First-principles data

[r2SCAN] elemental silicon (Si): V/N = 20.2 Å³ per atom; vs measured: volume = 20.02 Å³/atom (300 K, diffraction)
[MACE-MPA-0 (machine-learned potential)] monoclinic AgAu3 in C2/m, #12: V/N = 18.0 Å³ per atom
[PBE] trigonal Nb2MgPbSr2O9 in P-3m1, #164: V/N = 13.3 Å³ per atom
[PBEsol] HfTiV2O8 in C222: V/N = 11.6 Å³ per atom
[MACE-MPA-0 (machine-learned potential)] HfZrSn2O8 in Pmm2: V/N = 21.2 Å³ per atom
[PBEsol] Y3AlN4 in P-43m: V/N = 15.8 Å³ per atom
[rSCAN] LaScNb2O8 in I-4: V/N = 12.4 Å³ per atom
[PBEsol] orthorhombic Zr2SrBaO6 in Pmm2, #25: V/N = 14.4 Å³ per atom
[PBE] CdZrS3 in R-3c: V/N = 22.7 Å³ per atom
[PET-OMat-S (machine-learned potential)] orthorhombic NbTaN2 in Imm2, #44: V/N = 11.0 Å³ per atom
[PBEsol] CaBe2Ge2-type Ir2LaSi2: V/N = 17.3 Å³ per atom; vs measured: Ir2LaSi2 (I4/mmm): volume = 17.18 Å³/atom (diffraction)
[SevenNet-0 (machine-learned potential)] chalcopyrite SnMgAs2: V/N = 28.7 Å³ per atom
[MACE-MPA-0 (machine-learned potential)] orthorhombic PtPd4Sr in Cmmm, #65: V/N = 19.2 Å³ per atom
[GFN1-xTB (tight binding)] tetragonal Pb2TeSe in P4/mmm, #123: V/N = 28.3 Å³ per atom
[PBEsol] hexagonal Cr3Ag2Se6Te in P-62m, #189: V/N = 19.0 Å³ per atom
[PET-OMat-S (machine-learned potential)] Yb4SeS3 in Pm-3m: V/N = 20.4 Å³ per atom
[PET-OMAD-S (machine-learned potential)] Al5InP6 in P31m: V/N = 21.2 Å³ per atom
[PBE] rhombohedral K2Sn2O3 in R-3m: V/N = 22.5 Å³ per atom; vs measured: volume = 21.28 Å³/atom (diffraction)
[MACE-MPA-0 (machine-learned potential)] BaSrTiPbO6 in Cm: V/N = 14.2 Å³ per atom
[PBE] orthorhombic Al12P10SbAs in Amm2, #38: V/N = 21.7 Å³ per atom
[optB88-vdW] cubic Be4SeS3 in P-43m, #215: V/N = 15.0 Å³ per atom
[MACE-MPA-0 (machine-learned potential)] akimotoite (magnesium metasilicate): V/N = 9.0 Å³ per atom; vs measured: volume = 8.75 Å³/atom (diffraction)
[LDA] awaruite (FeNi3): V/N = 10.2 Å³ per atom; vs measured: volume = 11.14 Å³/atom (diffraction)
[EAM (force field)] NiAl in Pmmn: V/N = 12.2 Å³ per atom; vs measured: NiAl (Pm-3m): volume = 11.96 Å³/atom (diffraction)